First-principles data

According to WC, MgRh2Al (space group P4/mmm) has a theoretical band-gap energy of 0.00 eV.

At the HSE06 level, the (11-20) surface of Mg2YPd4Al (space group R-3m) (11.3 Å film) shows a theoretical band-gap energy of 0.00 eV.

According to HSE06, a (100)-oriented Ti4CrGa3 surface (space group I4/mmm, no. 139) (8.5 Å film) has a theoretical band-gap energy of 0.00 eV.

According to PBEsol, a (100)-oriented Sc3SeS2 surface (space group Immm, no. 71) (7.4 Å film) has a theoretical band-gap energy of 0.00 eV.

According to PBEsol, a (11-20)-oriented CoNi3 surface (space group R-3m, no. 166) (7.3 Å film) has a theoretical band-gap energy of 0.00 eV.

According to r²SCAN, a (010)-oriented In4AlP2Sb3 surface (space group Imm2, no. 44) (6.6 Å film) (remark: doubtful: the gap is so narrow that the bands may be crossed or inverted) has a theoretical band-gap energy of 0.12 eV.

According to HSE06+D3(BJ), InGa5TeSe5 (space group Cm, no. 8) has a theoretical band-gap energy of 1.50 eV.

At the HSEsol level, a (11-20)-oriented CaAu3Zn3 surface (space group P63/m, no. 176) (8.3 Å film) shows a theoretical band-gap energy of 0.00 eV.

At the PBEsol level, ZnAlNO (space group Pca21, no. 29) shows a theoretical band-gap energy of 2.21 eV.

According to PBEsol, Cs2ZrCl6 (space group Fm-3m) has a theoretical band-gap energy of 3.63 eV. Measurements on Cs2ZrCl6 (Fm-3m) find an optical gap of 4.77 eV (nanostructure, UV-visible absorption onset).

According to HSE06, a (001)-oriented HfB surface (space group Cmcm, no. 63) (8.0 Å film) has a theoretical band-gap energy of 0.00 eV. In the lab, bulk HfB (phase not stated) shows a band gap of 0 eV (a metal, no gap).

According to HSE06, SnGeBi2Se5 (space group Cm, no. 8) has a theoretical band-gap energy of 0.54 eV.